Computed values

formula  space group  case  functional  remark  result  expt.
SnSi4C5  R3m  -  DFT-LDA  doubtful: it includes the strain energy of another functional's geometry  formation energy 0.07 eV per atom  -
CoAgAl2  P4/mmm  no spin  DFT (PBE)  doubtful: it includes the strain energy of another functional's geometry  energy relative to the ferromagnetically initialized state 35.66 meV per Co atom  -
AgYTe2  P4/mmm  at 1 GPa  DFT (PBE)  -  calculated E_g 0.00 eV  -
TaHf6Si7  C2/m  -  PET-OMat-S (machine-learned potential)  -  frequency of the lowest Γ-point optical mode (negative values denote imaginary frequencies) 59.55 cm⁻¹  -
Nb2PbSrO6  P4/mmm  +1% uniaxial strain along [001]  DFT (PBEsol)  -  calculated E_g 0.00 eV  -
ordered Mg0.5Cd0.5Te  I-42d  -  PET-OMAD-S+D3(BJ) (machine-learned potential)  -  mean atomic volume 32.5 Å^3/atom  -
Nb2Al  P63/mmc  -  MACE-MPA-0 (machine-learned potential)  -  formation energy -0.18 eV per atom  -
dyscrasite (Ag3Sb)  Pmm2  +1.6% uniaxial strain along [100]  DFT-LDA  -  mean atomic volume 18.3 Å^3/atom  unstrained Ag3Sb (Pmm2): volume = 18.93 Å³/atom (diffraction)
Al2PAs  R3m  -  DFT (PBEsol)  -  electron effective mass m* 0.32 m0  -
sodium arsenide  Fm-3m  -1.5% uniaxial strain along [110]  DFT (PBEsol)  -  mass per unit volume 2.716 g/cc; ⟨d_NN⟩ 3.048 Å; shortest As–neighbor distance in the first coordination shell 3.047 Å; distance from arsenic to the furthest atom in its first coordination sphere 3.068 Å; average transverse strain 0.489 %  unstrained Na3As (P63/mmc): density = 2.36 g/cm³
Ta2HfCaO8  P2  -2.4% uniaxial strain along [001]  DFT (PBE)  -  cell parameter a 5.021 Å; lattice parameter b 5.876 Å; unit-cell parameter c 5.139 Å; mass per unit volume 7.764 g/cc; ⟨d_NN⟩ 1.978 Å; shortest Ta–neighbor distance in the first coordination shell 1.894 Å  -
Ba2HfZrO6  Fm-3m  -  AM05  -  mean atomic volume 14.6 Å^3/atom  -
HgCaAsI  Pmm2  -  MS2  doubtful: it includes the strain energy of another functional's geometry  formation energy -0.72 eV per atom  -
Ca3NSb  Pm-3m  -  DFT (PBE)  -  mass per unit volume 3.672 g/cc; ⟨d_NN⟩ 2.639 Å; cell parameter a 4.874 Å; mean distance between the calcium site and the 2 closest atoms 2.437 Å  a = 4.854 Å (powder X-ray diffraction)
CrBaSb2  I4/mmm  -2.25% uniaxial strain along [001]  DFT (PBE)  -  calculated E_g 0.00 eV  -
NiCo3Si8  R-3m  -  GFN1-xTB (tight binding)  -  mean atomic volume 13.9 Å^3/atom  -
Sn2CO2  -  two-dimensional crystal, +1.5% biaxial strain in its plane  DFT (PBEsol)  without LO-TO splitting  top zone-centre optical mode 662 cm⁻¹  -
Ga6WZr  C2/m  +2% biaxial strain in the (010) plane  DFT (PBE)  -  cell parameter a 9.835 Å; lattice parameter b 3.806 Å; unit-cell parameter c 7.835 Å; mass per unit volume 8.546 g/cc; ⟨d_NN⟩ 2.711 Å; shortest W–neighbor distance in the first coordination shell 2.681 Å  -
H2HgSiO4  Pmc21  -  DFT (r2SCAN)  -  electron effective mass m* 0.33 m0  -
Co  Fm-3m  +1.5% uniaxial strain along [111]  MACE-MPA-0 (machine-learned potential)  -  mean atomic volume 11.0 Å^3/atom  unstrained Co (Fm-3m): volume = 11.13 Å³/atom (291 K, diffraction)
Ga5CoTb  P4/mmm  -  DFT (PBE)  -  density of electronic states g(E) within roughly 0.2 eV on either side of the Fermi level 0.913 states/eV per atom; spin polarisation near the Fermi level -68.80 %; maximum local spin moment 5.742 μ_B  -
rutile titanium dioxide  -  -2.4% uniaxial strain along [001], other dimensions held  DFT (r2SCAN)  -  directionally averaged hole effective mass (harmonic mean) 3.367 m0; strain energy per atom 10.12 meV/atom; uniaxial stress σ (positive in tension) -13.32 GPa  unstrained TiO2 (anatase, I41/amd): hole mass = 0.8 m_e (298 K)
ordered Mg0.6Zn0.4S0.6Se0.4  R3m  -  revTPSS  -  electron effective mass m* 0.18 m0  -
HgCs2GeBr6  P4/mmm  -3% biaxial strain in the (001) plane  DFT (PBEsol)  -  mean atomic volume 32.2 Å^3/atom  -